- Bi2MgO4 [P42/mbc]: r2SCAN+rVV10 mean atomic volume 15.8 Å³/atom
- C3ScZr2 [C2/m]: r²SCAN mean atomic volume 13.0 Å³/atom
- aluminum antimonide: r2SCAN+rVV10 mean atomic volume 29.2 Å³/atom [lab value: volume = 28.86 Å³/atom (diffraction)]
- Au5Ga30PrY4 [P4/m]: r²SCAN mean atomic volume 19.2 Å³/atom
- IrO4P [Imma]: r²SCAN mean atomic volume 12.5 Å³/atom
- Zr5ReOs4 [P4/m]: r²SCAN mean atomic volume 17.6 Å³/atom
- silver gallium sulfide [Pmc21]: r²SCAN mean atomic volume 21.5 Å³/atom [lab value: AgGaS2 (I-42d): volume = 21.30 Å³/atom (diffraction)]
- AsIZn2 [Pna21]: r2SCAN+rVV10 mean atomic volume 26.8 Å³/atom
- SnTe2Zr6 [P-62m], NM calculation: r2SCAN+rVV10 mean atomic volume 22.6 Å³/atom
- Bi3La3O11 [Pn-3]: r²SCAN mean atomic volume 15.0 Å³/atom
- vanadium pentoxide [P4/n]: r2SCAN+rVV10 mean atomic volume 12.1 Å³/atom [lab value: V2O5 (Pmmn): volume = 12.91 Å³/atom (diffraction)]
- Al4Ca3 [Immm]: r²SCAN mean atomic volume 25.3 Å³/atom
- Ba2HfO8Si2 [P-3]: r²SCAN mean atomic volume 16.6 Å³/atom
- ZnCN2 [R-3m]: r²SCAN mean atomic volume 10.6 Å³/atom [lab value: ZnCN2 (I-42d): volume = 13.16 Å³/atom (293 K, diffraction)]
- TaOCl3 [P21/m]: r2SCAN+rVV10 mean atomic volume 24.7 Å³/atom
- AsCd2InS2 [Imm2]: HSE mean atomic volume 26.6 Å³/atom
- CuNiSc2 [Fm-3m]: r2SCAN+rVV10 mean atomic volume 16.1 Å³/atom
- Cs6InSb3 [P21/m]: r2SCAN+rVV10 mean atomic volume 45.1 Å³/atom
- Br2Ca2Te [P-3m1]: HSE06+D3 mean atomic volume 30.9 Å³/atom
- AlMnSi [Fdd2]: r2SCAN+rVV10 mean atomic volume 12.3 Å³/atom
- Hg2PoSe [Cmmm]: r2SCAN+rVV10 mean atomic volume 35.1 Å³/atom
- BaO3Pd [P63cm]: HSE mean atomic volume 15.1 Å³/atom
- Al6Ca2Cu3Zn8 [P-1]: r²SCAN mean atomic volume 15.7 Å³/atom
- Li4Ni3Ti2O9 [C2/m]: r²SCAN mean atomic volume 8.7 Å³/atom
- Ge5Ni4Ti4Zn2 [I-4]: HSE mean atomic volume 15.2 Å³/atom
- O11Sc2Si4 [C2/c]: r²SCAN mean atomic volume 11.4 Å³/atom
- beta-Ga2O3 [C2/m]: r2SCAN+rVV10 mean atomic volume 10.4 Å³/atom [lab value: volume = 10.44 Å³/atom (273 K, diffraction)]
- NbO5V [Pnma]: r2SCAN+U mean atomic volume 14.8 Å³/atom
- dolomite-type barium titanium borate: r²SCAN mean atomic volume 12.0 Å³/atom [lab value: volume = 11.92 Å³/atom (diffraction)]
- NaNdF4 [P3]: r²SCAN mean atomic volume 13.1 Å³/atom
- MoN3Re4 [P63/mmc]: r²SCAN mean atomic volume 11.0 Å³/atom
- Be2CCu2La [I4/mmm]: r²SCAN mean atomic volume 13.8 Å³/atom